DFT results

Q: What does DFT-PBE give for rocksalt niobium(IV) carbide (Fm-3m) (+1.2% uniaxial strain parallel to [110])?
A: The average DOS within approximately ±0.2 eV of the Fermi level is 0.367 states/eV per atom, the average v_F is 7.991 10⁵ m/s, the polarization-averaged intraband plasma energy is 7.508 eV and the ρ × λ (directional average) is 7.115 10⁻¹⁶ Ω m².

Q: What does DFT-r2SCAN give for tetragonal lanthanum dicarbide ((001) in-plane biaxial strain of +2%, no out-of-plane cell relaxation)?
A: The average DOS within approximately ±0.2 eV of the Fermi level is 0.326 states/eV per atom, the average v_F is 7.542 10⁵ m/s, the polarization-averaged intraband plasma energy is 5.737 eV, the Drude ħω_p (ab-plane component) is 5.164 eV, the bare c-axis plasma frequency ω_p,c is 6.738 eV and the ρ × λ (directional average) is 12.82 10⁻¹⁶ Ω m².

Q: What does DFT-PBE give for bcc tungsten ((001) in-plane biaxial strain of -3%, no out-of-plane cell relaxation)?
A: The average DOS within approximately ±0.2 eV of the Fermi level is 0.450 states/eV per atom, the average v_F is 8.554 10⁵ m/s, the strain energy E_s is 73.41 meV/atom, the mean in-plane normal stress in the tension-positive convention is -25.16 GPa, the polarization-averaged intraband plasma energy is 8.511 eV and the Drude ħω_p (ab-plane component) is 8.567 eV.
Experimentally, unstrained W (Im-3m) has a plasma energy of 7 eV (infrared surface-wave interferometry) and a plasma energy of 6.4 eV.

Q: What does LDA (VWN) give for hexagonal hafnium diboride (under uniaxial strain of -2.4% in the [0001] direction, other dimensions fixed)?
A: The average DOS within approximately ±0.2 eV of the Fermi level is 0.105 states/eV per atom.

Task: estimate the DFT-r2SCAN result for B2 MgLa (-2% uniaxial strain parallel to [001]).
Answer: average DOS within approximately ±0.2 eV of the Fermi level 1.006 states/eV per atom, average v_F 3.530 10⁵ m/s, polarization-averaged intraband plasma energy 3.649 eV, Drude ħω_p (ab-plane component) 3.709 eV, bare c-axis plasma frequency ω_p,c 3.527 eV and ρ × λ (directional average) 15.25 10⁻¹⁶ Ω m²

Q: What does DFT-PBEsol give for Mg2Cd (Fm-3m) (fixed Mg2Sn cell)?
A: The average DOS within approximately ±0.2 eV of the Fermi level is 0.500 states/eV per atom, the average v_F is 9.309 10⁵ m/s, the polarization-averaged intraband plasma energy is 7.042 eV and the ρ × λ (directional average) is 10.25 10⁻¹⁶ Ω m².

Task: estimate the DFT-PBEsol result for LaRh2Si2 (I4/mmm) (fixed LaCu2Si2 cell).
Answer: average DOS within approximately ±0.2 eV of the Fermi level 0.568 states/eV per atom, polarization-averaged intraband plasma energy 4.069 eV, Drude ħω_p (ab-plane component) 3.698 eV, bare c-axis plasma frequency ω_p,c 4.724 eV, ρ × λ (directional average) 13.65 10⁻¹⁶ Ω m² and basal-plane ρλ 14.69 10⁻¹⁶ Ω m²

Q: What does DFT-PBEsol give for α′-Ag3In (-1% biaxial strain parallel to (001)) (remark: doubtful)?
A: The average DOS within approximately ±0.2 eV of the Fermi level is 0.293 states/eV per atom.

Q: What does DFT-PBEsol give for TiAgAl2 (I-4m2)?
A: The average DOS within approximately ±0.2 eV of the Fermi level is 0.761 states/eV per atom, the average v_F is 3.801 10⁵ m/s, the isotropic shear modulus μ (Hill approximation) is 53.66 GPa, the isotropic Young's modulus in the Voigt–Reuss–Hill (VRH) scheme is 139.1 GPa, the elastic modulus C11 is 169.9 GPa and the elastic modulus C12 is 95.86 GPa.

Q: What does optB88-vdW give for IrAl3 (P63/mmc) (-1.5% biaxial strain parallel to (0001))?
A: The average DOS within approximately ±0.2 eV of the Fermi level is 0.229 states/eV per atom.

Task: estimate the WC result for RhCuAl2 (P3m1) (remark: doubtful).
Answer: average DOS within approximately ±0.2 eV of the Fermi level 0.462 states/eV per atom

Task: estimate the DFT-r2SCAN result for hcp scandium (pressure: 4 GPa).
Answer: average DOS within approximately ±0.2 eV of the Fermi level 1.682 states/eV per atom and average v_F 2.745 10⁵ m/s

Task: estimate the DFT-PBEsol result for hexagonal NiSe (P63/mmc).
Answer: average DOS within approximately ±0.2 eV of the Fermi level 0.619 states/eV per atom, average v_F 4.407 10⁵ m/s, polarization-averaged intraband plasma energy 5.338 eV, Drude ħω_p (ab-plane component) 4.780 eV, bare c-axis plasma frequency ω_p,c 6.309 eV and ρ × λ (directional average) 8.415 10⁻¹⁶ Ω m²

Task: estimate the DFT-PBE result for CdCuSi (P63/mmc).
Answer: average DOS within approximately ±0.2 eV of the Fermi level 0.387 states/eV per atom

Task: estimate the DFT-PBEsol result for alpha-titanium (P63/mmc) ((0001) in-plane biaxial strain of -3.6%, no out-of-plane cell relaxation).
Answer: average DOS within approximately ±0.2 eV of the Fermi level 1.018 states/eV per atom, polarization-averaged intraband plasma energy 4.023 eV, Drude ħω_p (ab-plane component) 3.871 eV, bare c-axis plasma frequency ω_p,c 4.311 eV, ρ × λ (directional average) 11.07 10⁻¹⁶ Ω m² and basal-plane ρλ 12.84 10⁻¹⁶ Ω m²
When unstrained Ti (P63/mmc) is measured, the plasma energy is 2.52 eV (Drude fit by eye to infrared optical constants).

Q: What does PBE+D3(BJ) give for BaSi (Cmcm)?
A: The average DOS within approximately ±0.2 eV of the Fermi level is 0.324 states/eV per atom.

Task: estimate the DFT-r2SCAN result for LaCu2Si2 (I4/mmm).
Answer: average DOS within approximately ±0.2 eV of the Fermi level 0.273 states/eV per atom, polarization-averaged intraband plasma energy 4.999 eV, Drude ħω_p (ab-plane component) 4.978 eV, bare c-axis plasma frequency ω_p,c 5.040 eV, ρ × λ (directional average) 15.38 10⁻¹⁶ Ω m² and basal-plane ρλ 16.26 10⁻¹⁶ Ω m²

Task: estimate the MS2 result for CsCl-type MgPd (+1% biaxial strain parallel to (001)).
Answer: average DOS within approximately ±0.2 eV of the Fermi level 0.358 states/eV per atom and mean in-plane normal stress in the tension-positive convention -1.818 GPa

Task: estimate the DFT-r2SCAN result for beta-brass (CuZn) (+1% biaxial strain parallel to (111)).
Answer: average DOS within approximately ±0.2 eV of the Fermi level 0.238 states/eV per atom, average v_F 13.87 10⁵ m/s, polarization-averaged intraband plasma energy 9.868 eV, Drude ħω_p (ab-plane component) 9.856 eV, bare c-axis plasma frequency ω_p,c 9.891 eV and ρ × λ (directional average) 7.130 10⁻¹⁶ Ω m²

Q: What does DFT-PBEsol give for TiAl2 (I4/mmm)?
A: The average DOS within approximately ±0.2 eV of the Fermi level is 0.511 states/eV per atom, the average v_F is 4.479 10⁵ m/s, the polarization-averaged intraband plasma energy is 4.703 eV, the Drude ħω_p (ab-plane component) is 4.871 eV, the bare c-axis plasma frequency ω_p,c is 4.347 eV and the ρ × λ (directional average) is 12.74 10⁻¹⁶ Ω m².

Q: What does DFT-PBE give for Zr3NbN4 (Cmmm)?
A: The average DOS within approximately ±0.2 eV of the Fermi level is 0.396 states/eV per atom.

Task: estimate the DFT-PBEsol result for cubic Laves phase LaAl2 (Fd-3m).
Answer: average DOS within approximately ±0.2 eV of the Fermi level 0.630 states/eV per atom, isotropic shear modulus μ (Hill approximation) 47.87 GPa, isotropic Young's modulus in the Voigt–Reuss–Hill (VRH) scheme 117.4 GPa, elastic modulus C11 145.2 GPa, elastic modulus C12 34.47 GPa and elastic modulus C44 43.44 GPa
Experiment gives it a C11 of 144 GPa.

Task: estimate the DFT-PBEsol result for TiN (titanium mononitride) (Fm-3m) (fixed HfN cell).
Answer: average DOS within approximately ±0.2 eV of the Fermi level 0.540 states/eV per atom, average v_F 5.832 10⁵ m/s, isotropic shear modulus μ (Hill approximation) 106.6 GPa, isotropic Young's modulus in the Voigt–Reuss–Hill (VRH) scheme 244.2 GPa, elastic modulus C11 214.3 GPa and elastic modulus C12 64.89 GPa
As measured, unstrained TiN (Fm-3m) has a shear modulus of 210 GPa (polycrystal, 298 K) and a Young's modulus of 345 GPa. As measured, unstrained TiN (cubic, Fm-3m) has a C11 of 625 GPa and a C12 of 165 GPa.

Q: What does DFT-r2SCAN give for C15 CaIr2 (Fd-3m)?
A: The average DOS within approximately ±0.2 eV of the Fermi level is 0.890 states/eV per atom, the polarization-averaged intraband plasma energy is 3.679 eV and the ρ × λ (directional average) is 12.20 10⁻¹⁶ Ω m².